Simulation summary

vdW-DF2 run on rock-salt ZrN, +1% uniaxial strain along [110] finished: theoretical VBM–CBM gap = 0.0 eV [expt.: unstrained ZrN (Fm-3m): band gap = 0 eV (a metal, no gap)]